Simulation summary

Sr2ThH8 (space group Immm) by r²SCAN shifted to the HSE06 gap → calculated onset above band gap 0.86 eV, onset of direct absorption at 10 per μm 3.31 eV, direct absorption at 589 nm 0.00 per μm, efficiency of an ideal solar cell 0.5 μm thick by direct absorption 1.7 %
Ba2Au2Sn3 (space group Cmcm) by DFT (r2SCAN) → states at the Fermi level per eV per atom of its element (Ba 5d) 0.35, states at the Fermi level per eV per atom of its element (Au 5d) 0.10, states at the Fermi level per eV per atom of its element (Sn 5s) 0.031, states at the Fermi level per eV per atom of its element (Sn 5p) 0.44
La4Al (space group I4/m) by DFT (r2SCAN) → mean Bader charge (La) 0.37 e, mean Bader charge (Al) -1.47 e
Pd$_{8}$Pt$_{2}$Ga (space group #12) by DFT (r2SCAN) → unscreened plasma energy of free electrons 4.05 eV, least unscreened plasma energy over polarisations 3.72 eV, plasmonic quality −ε1/ε2 at 633 nm 0.86, sunlight absorbed by an opaque piece 26 %, daylight through a 10 nm film 22 %, width of hyperbolic range 0.00 eV
LaPtSi (space group #198) by DFT (r2SCAN) (remark: metallic, and in good metals electrons carry most of the heat) → bulk over shear modulus 3.98, longitudinal sound speed 4.11 km/s, transverse sound speed 1.78 km/s, mean sound speed 2.01 km/s, Debye temperature 212 K, minimum lattice thermal conductivity 0.54 W/(m K) [observed: LaPtSi (I41md): Debye temperature 239 K (polycrystal, calorimetric, T³ term of the low-temperature heat capacity)]
Cu$_{3}$CrTe$_{3}$S (space group #160) by DFT (r2SCAN) → quadrupole coupling size (Cr) 3.95 MHz, highest NQR line (Cr) 2.20 MHz, field gradient Vzz (Te) 4.90 ×10²¹ V/m², field gradient's asymmetry (Te) 0.72, field gradient Vzz (S) -1.34 ×10²¹ V/m², field gradient's asymmetry (S) 0.05
LaNi$_{2}$Pt (space group #166) by DFT (r2SCAN) → energy of formation -0.54 eV per atom
SrCaCu(PO$_{4}$)$_{2}$ (space group #2) by r²SCAN+U → field gradient Vzz (Sr) 3.66 ×10²¹ V/m², field gradient's asymmetry (Sr) 0.96, quadrupole coupling size (Sr) 27.0 MHz, highest NQR line (Sr) 4.15 MHz, field gradient Vzz (Ca) -1.94 ×10²¹ V/m², field gradient's asymmetry (Ca) 0.39
SrRuF₆ (space group #2) by DFT (r2SCAN) → elastic constant (C24) 6.0 GPa, elastic constant (C25) 5.5 GPa, elastic constant (C26) 1.2 GPa, elastic constant (C34) 4.2 GPa, elastic constant (C35) 4.1 GPa, elastic constant (C36) 4.3 GPa
CsNaIrCl6 (space group P312) by r²SCAN+rVV10 shifted to the HSE06 gap → calculated onset above band gap 0.06 eV, onset of direct absorption at 10 per μm 1.54 eV, direct absorption at 589 nm 0.00 per μm, efficiency of an ideal solar cell 0.5 μm thick by direct absorption 21.7 %
Ga(NO$_{2}$)(NO$_{3}$)$_{4}$ (space group #82) by r²SCAN+rVV10 → energy above hull 6 meV/atom, cohesive energy 3.80 eV/atom, density 2.51 g/cm³
CsLiMnSe$_{2}$ (space group #119) by hybrid DFT (HSE06) → calculated band gap 3.22 eV